Simulation summary

r2SCAN meta-GGA run on tetragonal LiNaTe (space group #129), (100) slab, 13.4 Å thick finished: CBM depth below vacuum = 2.18 eV
HSE06 hybrid DFT run on orthorhombic AuBiK2 (space group #63), Zn_Au center, with 25% zinc finished: theoretical largest eigenvalue gap in the neighborhood of the Fermi level = 1.073 eV, theoretical highest occupied to lowest unoccupied eigenvalue gap = 0.000 eV
HSE06 hybrid DFT run on tetragonal CaLa2Zn (space group #99), (110) slab, 5.2 Å thick finished: theoretical bandgap = 0.00 eV
SevenNet-l3i5 (machine-learned potential) run on FeGaAl (space group I4mm) finished: second-order elastic constant C44 = 92.36 GPa, isotropic Poisson ratio (VRH) = 0.323, isotropic aggregate V_P = 5.790 km/s, v_t (polycrystal) = 2.964 km/s, Debye temperature derived from elastic moduli = 420.2 K
r2SCAN+rVV10 run on Co3B (space group Pnma), (100) surface, 12.7 Å film finished: magnetic moment per atom = 1.12 μ_B/atom
GGA-PBEsol run on LaYAg2 (space group Fm-3m), (110) surface, 7.8 Å film finished: surface energy = 0.97 J m-2
PBEsol+SOC run on SbTh, (110)-oriented slab, film thickness ~11 Å finished: N(E) within ~0.2 eV of E_F = 0.939 states/eV per atom
PBEsol+DMFT run on V4NiGa (space group Cmmm), (010) surface, 6.2 Å film finished: maximum long-time d-shell magnetic moment in the paramagnetic phase = 0.656 μB, largest unscreened (instantaneous) d-shell local moment = 2.099 μB, mass enhancement m*/m = 1.619
OFR2 run on HfNbIn (space group I4mm), (110) surface, 22.6 Å film finished: vacuum work function = 4.40 eV
TM run on SeS (space group P212121), N substituting for S (site 2 of 2), 1 in 16 finished: theoretical highest occupied to lowest unoccupied eigenvalue gap = 0.540 eV
BEEF-vdW run on SnPtO4 (space group Cmmm) finished: theoretical bandgap = 0.00 eV
r2SCAN meta-GGA run on monoclinic FMoO4Sc (space group #12) (remark: doubtful) finished: m_h* (harmonic average over directions) = 4.754 m0
AM05 run on BaO (space group P42/mnm) finished: ΔH_f = -2.58 eV atom⁻¹; vs experiment: BaO (Fm-3m): formation enthalpy -132.3 kcal/mol (298 K)
PET-OMat-S (machine-learned potential) run on orthorhombic AsBa4La4Sb3 (space group #38) finished: G_VRH = 15.30 GPa, VRH Young's modulus = 39.14 GPa, highest zone-center phonon frequency of the computed cell = 116.1 cm⁻¹, ΔE_mix vs. I4/mmm BaLaSb and I4/mmm BaLaAs = 5.193 meV per atom, isotropic Poisson ratio (VRH) = 0.279, isotropic aggregate V_P = 2.968 km/s
M06-SX run on tetragonal O2Zr finished: average volume per atom = 11.3 Å3/atom; vs experiment: volume 11.13 Å³/atom (diffraction)
PBEsol+DMFT run on inverse Heusler CoFe2Ge finished: maximum long-time d-shell magnetic moment in the paramagnetic phase = 2.458 μB, largest unscreened (instantaneous) d-shell local moment = 2.683 μB
r2SCAN+D3(BJ)-ATM run on VO (space group P4/nmm), neutral V vacancy, 32-atom cell (remark: doubtful) finished: spin polarization around the Fermi energy = 79.82 %, M_tot per cell = 11 μB, maximum spin magnetic moment on a single atom = 2.005 μB
GGA-PBEsol run on monoclinic As2In5Sb3 (space group #8), (010) slab, 4.5 Å thick finished: VBM depth below vacuum = 4.93 eV
GGA-PBEsol run on IPtSr2, (010)-oriented slab, about 9 Å thick, orientation given in the ordered crystal's axes, with bromine in place of the outermost iodine finished: vacuum work function = 2.45 eV
HSE06 hybrid DFT run on orthorhombic BrCuHgSe (space group #51), Al_Hg center (site 2 of 2), sublattice concentration 1/8 finished: theoretical largest eigenvalue gap in the neighborhood of the Fermi level = 0.968 eV, theoretical highest occupied to lowest unoccupied eigenvalue gap = 0.000 eV
r2SCAN meta-GGA run on beta-Ti3Au (space group Pm-3n), Zn substituting for Ti, 1 in 24 finished: substitution energy = 0.81 eV
HSE06 hybrid DFT run on monoclinic Pt4Si4Ti3Zr (space group #6), neutral Zr_Pt center (site 2 of 4), 24-atom supercell, referenced to the pure elements (remark: doubtful: it includes the strain energy of another functional's geometry) finished: E_form = 2.88 eV
DFT-LDA run on hexagonal GaRhZn2 (space group #194), (0001) slab, 11.9 Å thick (remark: doubtful: it includes the strain energy of another functional's geometry) finished: surface energy = 1.29 J m-2
GGA-PBEsol run on tetragonal AgAl2Cu2 (space group #83) finished: ΔH_f = -0.15 eV atom⁻¹
HSE06 hybrid DFT run on ZrTi4 (space group I4/m), (110) surface, 13.9 Å film finished: theoretical bandgap = 0.00 eV
GGA-PBEsol run on Hf4AuSnN2 (space group P-6m2), (11-20) surface, 8.1 Å film finished: N(E) within ~0.2 eV of E_F = 0.493 states/eV per atom
PBEsol+DMFT run on tetragonal AsCrMn (space group #129) finished: maximum long-time d-shell magnetic moment in the paramagnetic phase = 2.460 μB, largest unscreened (instantaneous) d-shell local moment = 2.969 μB
r2SCAN meta-GGA run on monoclinic Nb2S5SeW (space group #8), neutral V_W center, cell size N_atoms = 36 finished: N(E) within ~0.4 eV of E_F = 0.533 states/eV per atom
r2SCAN+SOC run on Ta3GaN (space group Cmcm) (remark: doubtful: it includes the strain energy of another functional's geometry) finished: ΔH_f = -0.72 eV atom⁻¹
r2SCAN meta-GGA run on tetragonal GeLi2RaSe4 (space group #121), (100) slab, 10.5 Å thick finished: CBM depth below vacuum = 3.87 eV
r2SCAN meta-GGA run on SmPt2Ge2 (space group P4/nmm) finished: magnetic moment per atom = 1.14 μ_B/atom
DFT-LDA run on orthorhombic AuGa (space group #62), (110) slab, 4.7 Å thick (remark: doubtful: it includes the strain energy of another functional's geometry) finished: surface energy = 1.15 J m-2